Al2AsSb (R-3m), neutral H interstitial, 28 atoms per supercell
functional: r2SCAN+SOC
density of states within about 0.4 eV of the Fermi level: 0.313 states/eV per atom

Sc8Te11Se (C2)
functional: DFT-PBEsol
volume: 27.9 Å³/atom

Ni5As2 (C2/c), neutral Ni vacancy (11-fold site), 28 atoms per supercell
functional: DFT-r2SCAN
mean outward shift of the defect site's first shell of neighbours: -0.025 Å
largest shift of a host atom: 0.130 Å

Ni2Ti (P6_3/mmc), Co-on-Ni substitution (site 1 of 2), substitution level 1/24
functional: PET-OMat-S (machine-learned potential)
substitution energy: 0.10 eV

Cu2PtRh (P4/mmm), neutral Rh vacancy, 32-atom host supercell, chemical potentials taken from the elemental phases
functional: DFT-HSE06
remark: doubtful: it includes the strain energy of another functional's geometry
formation energy: 0.47 eV

antifluorite dilithium oxide, Mn-on-Li substitution, substitution level 1/32
functional: LDA+U
remark: doubtful
net spin moment of the cell: 4.033 μB

InPd2 (Pnma)
functional: DFT-r2SCAN
formation energy: -0.56 eV/atom
experiment: formation enthalpy = -181.2 kJ/mol (powder, 320 K, liquid-tin solution calorimetry)

Pt6Y2Si (R-3m), (0001)-oriented surface, 11.5-Å-thick slab
functional: mBEEF
density of states within about 0.2 eV of the Fermi level: 0.380 states/eV per atom

Pd5AgPt2Mg4 (C2/m)
functional: SCAN+rVV10
remark: doubtful: it includes the strain energy of another functional's geometry
energy of mixing from Mg2PtPd3 and Mg2PtAg3 in the Cmmm structure: -5.527 meV/atom

CdO (Pm-3n), (111) surface, 3.6 Å film
functional: DFT (LDA)
ionization energy: 6.25 eV

MgY3Zn4 (R-3m)
functional: r2SCAN+rVV10
density of states within about 0.4 eV of the Fermi level: 0.564 states/eV per atom

W2NbGe2Si4 (I4mm)
functional: optB86b-vdW
calculated band gap: 0.00 eV

PtCo2 (Pnma), neutral Pt vacancy, 24 atoms per supercell
functional: DFT-r2SCAN
mean outward shift of the defect site's first shell of neighbours: -0.073 Å
largest shift of a host atom: 0.116 Å

Sn5S8Se2 (C2/m)
functional: r2SCAN+D3(BJ)
remark: doubtful: the k-points may have missed a band edge, or a crossing of bands
mean electron effective mass: 0.42 m_e

AlAsSiS (P3m1), sheet, 2 layers
functional: evGW0@r2SCAN
calculated smallest direct gap: 3.137 eV

PtO2 (Pa-3), (001) surface, 7.4 Å film
functional: DFT-r2SCAN
mean distance to the nearest neighbour: 1.954 Å
distance between the film's outermost nuclei: 6.638 Å
shortest distance between two atoms: 1.885 Å

CoPS3 (cobalt thiophosphate) (C2/m), two-dimensional crystal, 1L nanosheet
functional: rev-vdW-DF2
density of states within about 0.2 eV of the Fermi level: 0.348 states/eV per atom

CoRuTi2Si2 (Pmn2_1), (100)-oriented surface, 7.6-Å-thick slab
functional: DFT-PBEsol
surface energy: 2.72 J/m2

SnPtLa (P31m), In-on-Sn substitution, substitution level 1/9
functional: optB88-vdW
density of states within about 0.4 eV of the Fermi level: 0.367 states/eV per atom

Li3ClI2 (Imm2), neutral Ar interstitial, 30-atom host supercell, chemical potentials taken from the elemental phases
functional: AM05
remark: doubtful: it includes the strain energy of another functional's geometry
formation energy: 1.05 eV

Sn2Cu4Sc3 (P31m), Pt-on-Cu substitution (9-fold site), substitution level 1/12
functional: DFT-PBEsol
substitution energy: -1.27 eV

CuNiPd6 (P4/mmm), Al-on-Ni substitution, substitution level 1/4
functional: r2SCAN+rVV10
remark: doubtful: it includes the strain energy of another functional's geometry
substitution energy: -2.57 eV

HfCuNS (R-3m), (11-20)-oriented surface, 3.6-Å-thick slab
functional: r2SCAN+D3(BJ)-ATM
ionization energy: 5.24 eV

GaAl2PN2 (C2)
functional: optB88-vdW
density of states within about 0.4 eV of the Fermi level: 0.110 states/eV per atom

Ti2ZrBa3O9 (Amm2), H-on-O substitution (next to 1 Ti), substitution level 1/18
functional: DFT-HSE06
calculated widest gap near the Fermi level: 3.243 eV
calculated gap between filled and empty levels: 0.000 eV

Al5NiY (P4/mmm), Hf-on-Y substitution, substitution level 1/4
functional: DFT-r2SCAN
substitution energy: 0.17 eV

Zn8AlGa (C2/m)
functional: PET-OMAD-S (machine-learned potential)
remark: doubtful: the cell and its end members may not have kept one structure
energy of mixing from Zn4Al and Zn4Ga in the R-3m structure: -1.277 meV/atom

V3CrRh20 (Fmm2)
functional: DFT-r2SCAN
formation energy: -0.19 eV/atom

chalcopyrite copper gallium ditelluride, Cr-on-Ga substitution, substitution level 1/10
functional: PBEsol+DMFT
largest lasting moment of a d shell in the paramagnet: 4.399 μB
largest instantaneous moment of a d shell: 4.478 μB

Al3In3SeSTe4 (Cm)
functional: rev-vdW-DF2
energy of mixing from In3Al3S2Te4 and In3Al3Se2Te4 in the Cm structure: 0.864 meV/atom

AuBa2Se (Pmmn), (010)-oriented surface, 13.1-Å-thick slab
functional: DFT-PBEsol
calculated band gap: 0.00 eV

Pd4PtTa2 (C2/m), (100)-oriented surface, 8.9-Å-thick slab
functional: DFT-PBEsol
density of states within about 0.2 eV of the Fermi level: 0.650 states/eV per atom